First-principles data

We ran PBE0 on In5AlAs6 [Cm] and found that its calculated VBM–CBM gap is 1.3 eV.
We ran PET-OMat-S (machine-learned potential) on CsCl-type ruthenium monosilicide and found that its atomic volume is 13 Å3/atom.
We ran DFT-PBE on Te2SO9 [Cmmm] (at 4 GPa) and found that its maximum first-shell bond length around tellurium is 1.966 Å and its volume strain ε_V is -3.592 %.
When cubic strontium zirconate is calculated with PBE+SOC, the calculated VBM–CBM gap is 3.2 eV.
We ran MACE-MPA-0 (machine-learned potential) on rocksalt mercury telluride (P3121 starting geometry) (remark: doubtful: the cell's symmetry or starting geometry may have kept it from a lower structure) and found that its K_0 is 45 GPa. Measurements on HgTe (F-43m) find a bulk modulus of 42.3 GPa.
We ran DFT (LDA) on AgIn [C2/m] ((001)-plane biaxial strain: -3.6%) and found that its calculated VBM–CBM gap is 0.0 eV.
When a sheet of W2SSe3 is calculated with DFT-PBEsol (remark: doubtful), the EA is 3.4 eV.
We ran HSEsol on PbTi2SnO6 [P4mm] ((110)-plane biaxial strain: -0.75%) and found that its calculated smallest direct gap is 2.926 eV.
We ran DFT-PBE on L10 TiGa [P4/mmm] (-2.4% [001] uniaxial strain) and found that its atomic volume is 16 Å3/atom.
When aluminum selenide (Al2Se3) [P-3m1] (+2.4% strain along the [1-100] axis, no transverse cell relaxation) is calculated with PBE+D3(BJ) (remark: doubtful: the gap is so narrow that the bands may be inverted), the direction-averaged hole mass m_h (harmonic mean) is 0.380 m0.
When Li3N [P6/mmm] is calculated with DFT (LDA), the CBM effective mass is 0.37 m0.
When Ga3InO6 [R3] is calculated with DFT-PBE, the CBM effective mass is 0.19 m0.